DFT results

cubic InRu2Ti (space group Fm-3m, #225) by PET-OMat-S (machine-learned potential) (remark: without LO-TO splitting) => ω_max(Γ) 207 1/cm
hexagonal AgBa2LiP2 (space group P-6m2, #187) by DFT-PBEsol (remark: without LO-TO splitting) => ω_max(Γ) 364 1/cm
rhombohedral ordered In0.25Al0.75P0.5Sb0.5 (space group R3m, #160), +1% biaxial strain in the (0001) plane by DFT-HSE06 (remark: without LO-TO splitting) => ω_max(Γ) 435 1/cm
rhombohedral TiIn2CaO6 (space group R3, #146), at 6 GPa by DFT-PBEsol (remark: without LO-TO splitting) => ω_max(Γ) 659 1/cm
rhombohedral Ge2Pb7C (space group R3m, #160) by DFT-r2SCAN (remark: without LO-TO splitting) => ω_max(Γ) 432 1/cm
rhombohedral ordered In0.25Ga0.75P0.25As0.75 (space group R3m, #160), +3% uniaxial strain along [1-100], other dimensions held by DFT-PBEsol (remark: without LO-TO splitting) => ω_max(Γ) 318 1/cm
pyrargyrite (silver thioantimonite) (space group R3c, #161) by DFT-r2SCAN (remark: without LO-TO splitting) => ω_max(Γ) 335 1/cm; vs measured: highest zone-centre phonon = 322 cm⁻¹ (powder, 77 K, infrared absorption)
orthorhombic ZnAu2Sr2Si5 (space group Amm2, #38), +0.5% uniaxial strain along [100] by DFT-r2SCAN (remark: without LO-TO splitting) => ω_max(Γ) 351 1/cm
VZn2Al (space group P4/mmm) by DFT-PBEsol (remark: without LO-TO splitting) => ω_max(Γ) 345 1/cm
cubic YKCs2Cl6 (space group Fm-3m, #225) by DFT-PBEsol (remark: without LO-TO splitting) => ω_max(Γ) 286 1/cm
WZn2Ga (space group P4/mmm) by vdW-DF2 (remark: without LO-TO splitting) => ω_max(Γ) 192 1/cm
CaMg2Al2 (space group I4/mmm) by DFT-r2SCAN (remark: without LO-TO splitting) => ω_max(Γ) 363 1/cm
Sn3Ge4C (space group P3m1), -1% uniaxial strain along [0001] by PET-OMAD-S (machine-learned potential) (remark: without LO-TO splitting) => ω_max(Γ) 582 1/cm
tetragonal Pd4Au (space group I4/mmm, #139) by DFT-PBEsol (remark: without LO-TO splitting) => ω_max(Γ) 201 1/cm
tetragonal ZnNi2Sc3 (space group P4/mmm, #123), +2.4% biaxial strain in the (100) plane by DFT-PBEsol (remark: without LO-TO splitting) => ω_max(Γ) 261 1/cm
1T-palladium ditelluride, +1% uniaxial strain along [11-20] by SevenNet-l3i5 (machine-learned potential) (remark: without LO-TO splitting) => ω_max(Γ) 157 1/cm
rhombohedral ordered In0.75Al0.25As (space group R3m, #160), +2.4% uniaxial strain along [11-20], other dimensions held by DFT-r2SCAN (remark: without LO-TO splitting) => ω_max(Γ) 352 1/cm
hexagonal YGe2 (space group P6/mmm, #191) by DFT-PBEsol (remark: without LO-TO splitting) => ω_max(Γ) 212 1/cm
rhombohedral tetraarsenic triselenide (As4Se3) (space group R-3m, #166) by vdW-DF3-opt1 (remark: without LO-TO splitting) => ω_max(Γ) 262 1/cm
tetragonal La2SrS2F4 (space group I4/mmm, #139), +0.5% biaxial strain in the (001) plane by PET-MAD-S 1.6 (machine-learned potential) (remark: without LO-TO splitting) => ω_max(Γ) 371 1/cm
Ca2MgAsSb (space group Cmc21), at 4 GPa by DFT-r2SCAN (remark: without LO-TO splitting) => ω_max(Γ) 310 1/cm
monoclinic Mn2CaSb2 (space group P21/m, #11) by PET-OMat-S (machine-learned potential) (remark: doubtful: it relaxed to a cell whose proportions differ from the given one's by over 8%; without LO-TO splitting) => ω_max(Γ) 224 1/cm
trigonal AlYN2 (space group P3m1, #156) by PET-OMat-S (machine-learned potential) (remark: without LO-TO splitting) => ω_max(Γ) 690 1/cm
half-Heusler RhScTe, +0.75% biaxial strain in the (001) plane by DFT-PBEsol (remark: without LO-TO splitting) => ω_max(Γ) 227 1/cm